NaInSe2 (R-3m): calculated and measured properties

Lattice constant a. Calculations give 3.991 Å with HSE, 4.049 Å with LAK, 3.977 Å with MS2, 3.989 Å with vdW-DF-cx, 3.984 Å with r²SCAN+D4, 4.163 Å with vdW-DF2, 3.992 Å with PBE0, 3.981 Å with PBE+D3, 4.129 Å with BLYP, 3.972 Å with GGA-PBEsol, 3.928 Å with LDA, 3.963 Å with revPBE+D3, 3.996 Å with r²SCAN and 4.038 Å with GGA-PBE. Measurements give 3.972 Å (powder, X-ray diffraction).

Lattice constant c. Calculations give 21.52 Å with RPBE, 20.9 Å with GGA-PBEsol, 20.94 Å with PBE0, 20.86 Å with vdW-DF3-opt2, 20.99 Å with HSE, 20.91 Å with optB86b-vdW, 20.93 Å with rev-vdW-DF2, 21.32 Å with vdW-DF2, 20.86 Å with r²SCAN, 20.98 Å with rVV10, 21.17 Å with GGA-PBE, 20.5 Å with LDA, 20.86 Å with MS2 and 21.18 Å with B3LYP. In the lab it is 20.89 Å (diffraction).

Volume. Calculations give 23.12 Å³/atom with LDA, 24.08 Å³/atom with PBE0, 23.8 Å³/atom with GGA-PBEsol, 24.92 Å³/atom with GGA-PBE, 24.67 Å³/atom with LAK, 24.52 Å³/atom with optB88-vdW, 25.04 Å³/atom with rVV10, 26.41 Å³/atom with BLYP, 24.38 Å³/atom with PBE+rVV10L, 23.7 Å³/atom with r²SCAN+D4, 24.13 Å³/atom with HSE, 24.13 Å³/atom with revTPSS, 23.84 Å³/atom with SCAN and 23.23 Å³/atom with revPBE+D3. Measurements give 23.79 Å³/atom (diffraction).